Calculated properties

CsCu3Te2 (C2/m) / DFT-r2SCAN / crystallographic density Dx 6.21 g cm⁻³ / E_hull (compound itself excluded from the hull) 26 meV per atom / E_coh per atom 3.23 eV/atom
KCoO2 (P6_3/mmc) / r2SCAN+U / formation energy from the elements -1.36 eV/atom
YBiTe2 (Cmcm) / vdW-DF-cx / crystallographic density Dx 7.72 g cm⁻³ / E_hull (compound itself excluded from the hull) 66 meV per atom / electronic density of states at the Fermi level N(EF) 0.31 per eV per atom
CoRh2Zn (Fm-3m) / DFT-r2SCAN / total magnetic moment per atom 0.96 μB/atom
CsTi2Sb2H (P4/mmm) / DFT-PBEsol / crystallographic density Dx 5.46 g cm⁻³ / electronic density of states at the Fermi level N(EF) 0.47 per eV per atom
BiPaO4 (P4/nmm) / DFT-r2SCAN / total magnetic moment per atom 0.00 μB/atom
Rb2Li4Zn2Te7 (C2/m) / r2SCAN+rVV10 / crystallographic density Dx 4.51 g cm⁻³ / E_coh per atom 2.79 eV/atom
ThMn2Al20 (Fd-3m) / DFT-r2SCAN / crystallographic density Dx 3.90 g cm⁻³ / E_hull (compound itself excluded from the hull) 8 meV per atom / E_coh per atom 3.82 eV/atom / electronic density of states at the Fermi level N(EF) 0.42 per eV per atom
ScS (P6_3/mmc) / r2SCAN+rVV10 / cell volume per atom 17.6 Å³ per atom [measured: ScS (Fm-3m): volume = 17.23 Å³/atom (diffraction)]
LiN (P6/m) / DFT-r2SCAN / frequency of the highest optical mode at q = 0 neglecting LO–TO splitting 1551 cm⁻¹ / frequency of the lowest-lying optical mode 171 cm⁻¹ / root-mean-square vibrational frequency 559 cm⁻¹
BaHg2 (P6/mmm) / DFT-r2SCAN / smallest principal value of the phonon-limited resistivity tensor at 300 K 47.91 uOhm cm / resistivity anisotropy ρ_max/ρ_min 1.00 / phonon contribution to the resistivity at 77 K (Ziman formula, r2SCAN meta-GGA) 11.48 uOhm cm / temperature coefficient of the phonon-limited resistivity at 300 K in r2SCAN 0.34 % per K / Drude momentum relaxation time at T = 300 K calculated with r²SCAN 5.9 fs / ħω_p (r²SCAN) 4.15 eV
Tc2OsC (P-6m2) / isotropic Eliashberg theory in PBEsol / isotropic Eliashberg Tc 0.3 K
Zn2GeSiAs4 (P222_1) / r2SCAN+rVV10 / crystallographic density Dx 5.07 g cm⁻³ / E_hull (compound itself excluded from the hull) 1 meV per atom / E_coh per atom 3.30 eV/atom
Sn2OF2 (P2_1/m) / r2SCAN+rVV10 / crystallographic density Dx 5.94 g cm⁻³ / E_hull (compound itself excluded from the hull) 18 meV per atom / E_coh per atom 4.34 eV/atom [measured: Sn2OF2 (C2/m): density = 5.11 g/cm³ (single crystal, measured density)]
Ag2ZnTeI2 (Imm2) / r2SCAN+rVV10 / formation energy from the elements -0.33 eV/atom
ScCuAsCl (P-3m1) / DFT-HSE06 / calculated lowest direct bandgap 1.97 eV